DFT results

| Formula | Space group | System | expt. | Method | Remark | Result |
|---|---|---|---|---|---|---|
| ClF₂Na₃ | P3̄m1, #164 | - | - | LDA | - | E_form -2.62 eV atom⁻¹ |
| ordered Ge₀.₆₂₅Sn₀.₃₇₅ | P4̄m2, #115 | - | - | PET-OMat-S (machine-learned potential) | - | E_form 0.06 eV atom⁻¹ |
| AgBaSi | P6₃/mmc, #194 | - | - | r2SCAN | - | average volume per atom 28.1 Å3/atom |
| BrCl₃I₈ | P1, #1 | -1.5% biaxial strain in the (100) plane | - | HSE06+D3(BJ) | - | min. optical phonon freq. at Γ (imag. as negative) 14.83 cm⁻¹ |
| β-cristobalite-type GeO₂ | I4̄2d, #122 | - | GeO2 (phase not stated): density 4.228 g/cm³ (298 K) | r2SCAN | - | lattice constant a 5.057 Å; c 7.534 Å; mass density 3.607 g/cm3 |
| CsRbK2ZnSb2 | R3m | - | - | PET-OMat-S (machine-learned potential) | without LO-TO splitting | top zone-centre optical mode 270 cm⁻¹ |
| KTe | Pbam, #55 | - | KTe (P63/mmc): volume 42.70 Å³/atom (diffraction) | r2SCAN | - | average volume per atom 36.1 Å3/atom |
| CSi | P4₂/mnm, #136 | -2% uniaxial strain along [100] | unstrained CSi (4H, P63mc): band gap 3.23 eV (300 K) | GFN1-xTB (tight binding) | - | calculated bandgap energy 2.98 eV |
| ordered Hf₂Se₀.₅S₀.₅ | P6̄m2, #187 | - | - | revTPSS | - | average volume per atom 19.7 Å3/atom |
| VF2Cl2 | P2/c | at 3 GPa | - | r²SCAN+D3(BJ) | without LO-TO splitting | top zone-centre optical mode 585 cm⁻¹ |
| AuO₂Sc | R3̄m, #166 | - | - | SCAN | - | calculated bandgap energy 2.03 eV |
| PdCd | Pnma | - | - | PBEsol | - | mean density of states in a window of roughly ±0.2 eV centred on E_F 0.408 states/eV per atom |